First-principles data

FeB-type lanthanum monosilicide | MS2 | lattice constant a 8.437 Å | unit-cell parameter b 3.974 Å | c-axis length 6.018 Å; vs experiment: a = 8.38, b = 3.99, c = 6.02 Å (diffraction, on the paper's own axes)
anglesite (lead sulfate) in Pnma, no. 62 | DFT-HSE06 | lattice constant a 8.521 Å | unit-cell parameter b 5.488 Å | c-axis length 7.073 Å; vs experiment: a = 8.48 Å (synchrotron powder XRD, on the paper's own axes)
LiBaB9O15 in R-3c, no. 167 | optB88-vdW | lattice constant a 11.018 Å | c-axis length 17.125 Å; vs experiment: a = 10.964, c = 17.033 Å (293 K, diffraction)
BaLa2ZnO5 in I4/mcm, no. 140 | DFT-r2SCAN | lattice constant a 6.905 Å | c-axis length 11.588 Å; vs experiment: a = 6.91, c = 11.598 Å (tetragonal, x-ray powder Rietveld refinement)
alpha-tantalum hemicarbide | DFT-HSE06 | lattice constant a 3.106 Å | c-axis length 4.931 Å; vs experiment: a = 3.1, c = 4.94 Å (CdI2 type (C6))
RTP (rubidium titanyl phosphate) | AM05 | lattice constant a 13.016 Å | unit-cell parameter b 6.535 Å | c-axis length 10.590 Å; vs experiment: a = 12.995, b = 6.518, c = 10.582 Å (diffraction, on the paper's own axes)
NaYbS2 in R-3m, no. 166 | revPBE | lattice constant a 4.006 Å | c-axis length 20.205 Å; vs experiment: a = 3.895, c = 19.831 Å (rhombohedral alpha-NaFeO2 delafossite, hexagonal setting, X-ray diffraction)
T′-phase neodymium cuprate | RPBE | lattice constant a 4.016 Å | c-axis length 12.504 Å; vs experiment: a = 3.945, c = 12.171 Å (diffraction)
MnIrSn in F-43m | BLYP | lattice constant a 6.247 Å; vs experiment: a = 6.182 Å (diffraction)
Ca3Cr2Si3O12 in Ia-3d, no. 230 | DFT (LDA) | lattice constant a 11.836 Å; vs experiment: a = 11.996 Å
Pr2Te4O11 in C2/c, no. 15 | DFT-PBEsol | lattice constant a 12.608 Å | unit-cell parameter b 5.233 Å | lattice angle β 105.72 °
SbF3 in Ama2 | vdW-DF-cx | lattice constant a 7.139 Å | unit-cell parameter b 7.450 Å | c-axis length 4.943 Å; vs experiment: a = 7.26, b = 7.46, c = 4.95 Å (diffraction, on the paper's own axes)
triclinic copper tungstate | BLYP | lattice constant a 5.062 Å | unit-cell parameter b 4.980 Å | c-axis length 6.385 Å | lattice angle α 85.14 ° | lattice angle β 75.23 ° | angle between the a and b axes 83.32 °; vs experiment: a = 4.709, b = 5.845, c = 4.884 Å (triclinic cuproscheelite, powder x-ray diffraction, on the paper's own axes)
calciotantite (CaTa4O11) | MS2 | lattice constant a 6.208 Å | c-axis length 12.284 Å; vs experiment: a = 6.23, c = 12.22 Å (calciotantite)
Ga2SnGeS6 in Fdd2, no. 43 | r2SCAN+rVV10 | lattice constant a 7.167 Å | unit-cell parameter b 45.270 Å | c-axis length 11.646 Å; vs experiment: a = 7.229, b = 45.366, c = 11.607 Å (298 K, diffraction, on the paper's own axes)
rock-salt cesium hydride in Fm-3m, no. 225 | optB88-vdW | lattice constant a 6.292 Å; vs experiment: a = 6.389 Å (rock-salt)
marcasite-type iron diselenide | DFT-PBE | lattice constant a 4.803 Å | unit-cell parameter b 5.778 Å | c-axis length 3.599 Å; vs experiment: a = 4.783, b = 5.777, c = 3.579 Å (50 K, diffraction, on the paper's own axes)
double perovskite barium yttrium tantalate in Fm-3m, no. 225 | PBE0 | lattice constant a 8.442 Å; vs experiment: a = 8.42 Å (laboratory powder X-ray diffraction)
TmZn in Pm-3m, no. 221 | BLYP | lattice constant a 3.568 Å; vs experiment: a = 3.514 Å (diffraction)
fluorite-type strontium fluoride | BLYP | lattice constant a 5.908 Å; vs experiment: a = 5.78 Å
Eu3S4 (europium(II,III) sulfide) in I-43d, no. 220 | PBE0 | lattice constant a 8.565 Å; vs experiment: a = 8.533 Å (Th3P4 type)
Na2Ti2Sb2O in I4/mmm | PBE+D3 | lattice constant a 4.105 Å | c-axis length 16.276 Å; vs experiment: a = 4.144, c = 16.561 Å
alpha-aluminum oxyhydroxide | r2SCAN+D4 | lattice constant a 9.392 Å | unit-cell parameter b 2.836 Å | c-axis length 4.379 Å; vs experiment: a = 9.425, b = 2.845, c = 4.401 Å (diffraction, on the paper's own axes)
rhombohedral perovskite cesium germanium chloride | PBE+D3 | lattice constant a 7.583 Å | c-axis length 9.400 Å
Cs2CuNbSe4 in Fddd, no. 70 | DFT-PBEsol | lattice constant a 5.724 Å | unit-cell parameter b 14.453 Å | c-axis length 25.179 Å; vs experiment: a = 5.804, b = 14.486, c = 25.418 Å (293 K, diffraction, on the paper's own axes)
Na2Be4(B2O5)(BO3)2 in P1, no. 1 | r2SCAN+D4 | lattice constant a 8.821 Å | unit-cell parameter b 12.664 Å | c-axis length 15.197 Å | lattice angle α 90.00 ° | lattice angle β 89.99 ° | angle between the a and b axes 69.51 °
EuIrGe3 in I4mm, no. 107 | B3LYP | lattice constant a 4.533 Å | c-axis length 10.189 Å; vs experiment: a = 4.43, c = 10.041 Å (tetragonal BaNiSn3-type, powder XRD)
PdSe (palladium(II) selenide) in P42/mbc, no. 135 | vdW-DF2 | lattice constant a 12.207 Å | c-axis length 7.351 Å; vs experiment: a = 11.565, c = 6.998 Å (153 K, diffraction)
Sr3Ga3TaSi2O14 (STGS) in P321, no. 150 | DFT-HSE06 | lattice constant a 8.327 Å | c-axis length 5.079 Å; vs experiment: a = 8.293, c = 5.078 Å (diffraction)
Ru (ruthenium) | OFR2 | lattice constant a 2.696 Å | c-axis length 4.251 Å; vs experiment: a = 2.7, c = 4.27 Å
MoF5 (molybdenum pentafluoride) in C2/m, no. 12 | vdW-DF3-opt2 | lattice constant a 9.501 Å | unit-cell parameter b 14.229 Å | c-axis length 5.075 Å | lattice angle β 97.18 °; vs experiment: a = 9.65, b = 14.245, c = 5.31 Å (293 K, powder XRD, on the paper's own axes)
Tl6SI4 in P4/mnc, no. 128 | rev-vdW-DF2 | lattice constant a 9.202 Å | c-axis length 9.674 Å; vs experiment: a = 9.176, c = 9.588 Å (293 K, diffraction)